DFT results

formula; symmetry; system; theory; remark; result; measured
zinc-blende CdTe; -; -; PBEsol; -; volume 34.2 Å³/atom; volume = 34.01 Å³/atom (diffraction)
Sm-211 (BaSm₂CuO₅); -; on the r2SCAN structure; HSE06; on the structure from r²SCAN; electronic permittivity 4.31; -
rutile MgF2; P42/mnm; -; LDA; -; "isotropic shear modulus 53.4 GPa; isotropic Young's modulus 138 GPa; isotropic Poisson's ratio 0.294; elastic constant C11 148 GPa; elastic constant C12 106 GPa; elastic constant C13 72.3 GPa"; shear modulus = 54.5 GPa (polycrystal), Young's modulus = 114 GPa (polycrystal, hot-pressed), Poisson's ratio = 0.269, C11 = 140.2 GPa (sellaite, single crystal), C12 = 88 GPa (single crystal), C13 = 62 GPa (single crystal)
Eu2 O6 S1; C2/c; -; vdW-DF3-opt2; -; volume 12.4 Å³/atom; volume = 12.36 Å³/atom (diffraction)
NaCl-type SrTe; -; -; HSE06; -; theoretical least direct gap 3.29 eV; smallest direct gap = 3.6 eV (optical spectroscopy)
C40 CrSi2; P6222; -; LDA; -; volume 11.3 Å³/atom; volume = 12.02 Å³/atom (diffraction)
CdSiO3; P21/c; -; BLYP; -; formation energy -2.18 eV/atom; formation enthalpy = -1189 kJ/mol (monoclinic, 298 K)
CaC2-type LuC₂; -; -; r²SCAN; -; formation energy -0.24 eV/atom; formation enthalpy = -117 kJ/mol, or -0.404 eV/atom (298 K)
anatase TiO2; I41/amd; -; revTPSS; -; theoretical least direct gap 2.55 eV; smallest direct gap = 3.98 eV (anatase, experiment quoted from earlier work)
tetragonal Pt₂Si; -; -; LAK; -; formation energy -0.73 eV/atom; formation enthalpy = -190 kJ/mol (298.15 K, calorimetry)
monoclinic CePO₄; -; -; revPBE; -; formation energy -2.77 eV/atom; formation enthalpy = -1942.6 kJ/mol, or -3.3556 eV/atom (monazite, 298 K)
inverse spinel MgFe₂O₄; Imma; -; r²SCAN+rVV10; the highest polar mode's; TO phonon at Γ 676 cm⁻¹; -
Pb3(B3O7)(NO3); Pnma; -; LAK; -; "lattice constant a 10.434 Å; lattice constant b 8.027 Å; lattice constant c 11.338 Å"; a = 10.348, b = 7.891, c = 11.212 Å (293 K, diffraction, on the paper's own axes)
Gd5 Si3; P6₃/mcm; -; HSE06; -; formation energy -0.72 eV/atom; -
half-Heusler LaPdBi; -; -; AM05; -; theoretical least direct gap 0.46 eV; -
hausmannite (Mn₃O₄); -; -; r²SCAN0; without LO-TO splitting; highest zone-center phonon frequency 698 cm-1; highest zone-centre phonon = 660 cm⁻¹ (tetragonal spinel, single crystal, 300 K, Raman scattering)
chalcopyrite ZnGeP2; I-42d; on the r2SCAN structure; G0W0@r²SCAN; -; theoretical band gap 2.05 eV; band gap = 2.0 eV (single crystal, absorption edge and electroreflectance)
BeAl6O10; P21/c; -; PBEsol; -; "lattice constant a 8.947 Å; lattice constant b 13.858 Å; lattice constant c 9.579 Å"; -
cubic Cs₂AgBiBr₆; -; -; vdW-DF3-opt2; -; volume 35.6 Å³/atom; -
cotunnite (PbCl2); Pnma; -; r²SCAN+rVV10; -; "lattice constant a 7.565 Å; lattice constant b 4.520 Å; lattice constant c 9.050 Å"; a = 7.608, b = 4.525, c = 9.03 Å (diffraction, on the paper's own axes)
B5 Ba1 K1 O9; P2₁/c; -; HSE06+D3; -; theoretical band gap 6.92 eV; -
Hg1 O4 S1; Pmn2₁; -; B3LYP; -; theoretical least direct gap 3.72 eV; -
SmScO3; Pnma; -; r²SCAN+D4; -; "isotropic shear modulus 90.8 GPa; isotropic Young's modulus 233 GPa; isotropic Poisson's ratio 0.284; elastic constant C11 317 GPa; elastic constant C12 123 GPa; elastic constant C13 135 GPa"; -
Ir1 O2; P4₂/mnm; -; HSE06; -; "lattice constant a 4.489 Å; lattice constant c 3.141 Å"; a = 4.5, c = 3.15 Å (C4 (rutile) type)